formula & symmetry & system & theory & remark & result & observed \\
\hline
tetragonal Sc2Rh5AlB2 & #127 & compare: elements & DFT-PBEsol & - & GGA-PBEsol atomic volume 12.88 Å³/atom; E_f (PBEsol) -0.974 eV per atom & - \\
AlB2-type ThNi2 & - & compare: structure & DFT-PBEsol & - & GGA-PBEsol atomic volume 17.61 Å³/atom; E_f (PBEsol) -0.395 eV per atom & volume 17.50 Å³/atom (diffraction) \\
rhombohedral scandium(III) sulfide & #148 & compare: structure & DFT-PBEsol & - & GGA-PBEsol atomic volume 21.05 Å³/atom; E_f (PBEsol) -1.952 eV per atom & Sc2S3 (Fddd): formation enthalpy -1171.5 kJ/mol (298 K) \\
hexagonal CoPd3Ge2 & #189 & compare: mixture & DFT-PBEsol & - & GGA-PBEsol atomic volume 13.95 Å³/atom; E_f (PBEsol) -0.426 eV per atom; maximum atomic moment m_max at the PBEsol level 0.38 μB & - \\
Ta2NiH3 & Cc & compare: mixture & DFT-PBEsol & - & GGA-PBEsol atomic volume 8.68 Å³/atom; E_f (PBEsol) -0.258 eV per atom & - \\
monoclinic AgNOF4 & #14 & compare: mixture & DFT-PBEsol & - & GGA-PBEsol atomic volume 14.60 Å³/atom; E_f (PBEsol) -0.864 eV per atom & - \\
tetragonal Dy2ScGe2 & #127 & compare: mixture & DFT-PBEsol & 4f levels left out & GGA-PBEsol atomic volume 22.00 Å³/atom; E_f (PBEsol) -0.888 eV per atom & - \\
gamma-silicon nitride & #227 & compare: structure & DFT-PBEsol & - & GGA-PBEsol atomic volume 8.29 Å³/atom; E_f (PBEsol) -1.141 eV per atom & formation enthalpy -776 kJ/mol, or -1.149 eV/atom (powder, oxide melt drop solution calorimetry); Si3N4 (P63/m): volume 10.39 Å³/atom (200 K, diffraction) \\